Simulation summary

r2SCAN meta-GGA gives Ag<sub>2</sub>GeSe<sub>2</sub>Te<sub>2</sub>Zn (P1) a lowest Γ-point phonon frequency excluding acoustic modes (imaginary reported as negative) of 25.20 cm⁻¹. HSE06 hybrid DFT gives TiIr (P4/mmm) a volume per atom of 14.8 Å3/atom. In the lab, it shows a volume of 15.21 Å³/atom (diffraction). MACE-MPA-0 (machine-learned potential) gives NVW (P31m) an enthalpy of formation of -0.53 eV atom⁻¹. DFT (PBEsol) gives OSb<sub>2</sub>Sr<sub>4</sub> (I4mm) (+1.2% (001) biaxial strain) a lowest Γ-point phonon frequency excluding acoustic modes (imaginary reported as negative) of 26.14 cm⁻¹. DFT (PBEsol) predicts that LaPdGeC (P4/nmm) has a K<sub>0</sub> of 120 GPa. DFT (PBEsol) predicts that BaMgTe<sub>2</sub> (Pnma) has a hole eff. mass (directional harmonic avg.) of 0.453 m_e, a VRH shear modulus G of 14.26 GPa, an E<sub>VRH</sub> of 36.32 GPa, a frequency of the highest optical mode at Γ in the computed cell of 284.4 cm⁻¹, a Voigt-Reuss-Hill Poisson ratio ν<sub>VRH</sub> of 0.273 and a longitudinal acoustic velocity (polycrystalline average) of 3.061 km/s. BEEF-vdW predicts that C<sub>2</sub>Nb<sub>2</sub>Zr (R-3m) has a volume per atom of 13.7 Å3/atom. SevenNet-0 (machine-learned potential) predicts that O<sub>7</sub>Ti<sub>2</sub>Tl<sub>2</sub> (C2/m) has a K<sub>0</sub> of 91 GPa. DFT (PBEsol) predicts that HgSiF6 (R-3) has a lowest Γ-point phonon frequency excluding acoustic modes (imaginary reported as negative) of 102.0 cm⁻¹, a mean high-frequency relative permittivity of 2.528, an isotropically averaged refractive index n(λ → ∞) of 1.590 and an extraordinary minus ordinary refractive index of 0.017. PBEsol+DMFT gives VSe (vanadium monoselenide) (P6<sub>3</sub>/mmc) ((0001) biaxial strain, ε<sub>∥</sub> = -2.4%, ε<sub>⊥</sub> = 0) (remark: not the ground state) a calculated energy band gap of 0.56 eV. DFT (PBEsol) predicts that B<sub>2</sub>NRh<sub>2</sub>Sr (I4/mmm) has a K<sub>0</sub> of 191 GPa. r2SCAN meta-GGA predicts that zinc blende boron phosphide (F-43m) (-1.6% strain applied along the [001] axis) has a strain energy E<sub>s</sub> of 3.146 meV/atom and a stress along the uniaxial loading direction (positive for tension) of -5.377 GPa.